Formula	Space group	Case	Theory	Remark	Result	measured
wurtzite MgO	-	(101̄0) facet, 5.7 Å thick film	PBE	-	VBM depth below vacuum 5.39 eV	MgO (Fm-3m): ionisation energy 6.7 eV (MIES)
rucklidgeite (PbBi₂Te₄)	-	neutral lead-site vacancy (V_Pb), 28-site supercell	LDA	-	computed widest DOS gap near the Fermi level EF 0.685 eV; computed HOMO-LUMO energy gap ΔEHL 0.000 eV	PbBi2Te4 (R-3m): band gap 0.23 eV (an indirect gap, at 17 K, by angle-resolved photoemission, on a single crystal)
monoclinic In₃Ga₃P₃Sb₂As	#8	-	PBEsol	-	E_form -0.15 eV per atom	-
trigonal MnCoS₂	#164	-	PBEsol	-	minimum optical phonon frequency ω_min at the Γ point (imaginary modes negative) 127.4 cm^-1	-
rhombohedral In₂CS	#160	mercury substituting for indium (Hg_In) (3-fold site), 12.5% Hg-doped	PBEsol	-	a-axis length 3.788 Å; cell length c 19.98 Å; doped-site bond distance d_avg, averaged over the 3 nearest neighbours 2.247 Å; volumetric strain based on volume per atom 0.430 %	-
trigonal TaWS₂Se₂	#156	phosphorus substituting for sulfur (P_S) (next to 3 Ta), 1/8 substitution	PBE+D3(BJ)	-	density of states within about 0.4 eV of the Fermi energy 0.362 states/eV per atom	-
rock-salt SnTe	Fm-3m	(001) surface, 15.7 Å film	HSEsol	-	computed Eg (direct) 0.496 eV	bulk SnTe (Fm-3m): band gap 0.18 eV
tetragonal InGaAl₂N₄	#82	(100) facet, 11.5 Å thick film	HSE06@PBE	-	computed bandgap energy 1.17 eV	-
PtTeSe	-	2D sheet	LDA	doubtful	E_vac − E_CBM 4.09 eV	-
ZrVTeS7	P1	-	PBEsol	-	computed bandgap energy 0.00 eV	-
trigonal InAl₂P₃	#156	neutral aluminum-site vacancy (V_Al) (site 2 of 2), 24-site supercell	RPBE	doubtful: the moment doesn't fit the electron count, so bands are partly filled on this k-mesh	total spin magnetic moment of the cell 0.899 μB; maximum atom-resolved spin moment 0.405 μB	-
monoclinic Au₆Ag	#12	(001) facet, 12.7 Å thick film	PBEsol	-	⟨dNN⟩ 2.789 Å; height difference between the highest and lowest nuclei in the film 11.38 Å; shortest interatomic distance d_min 2.724 Å	-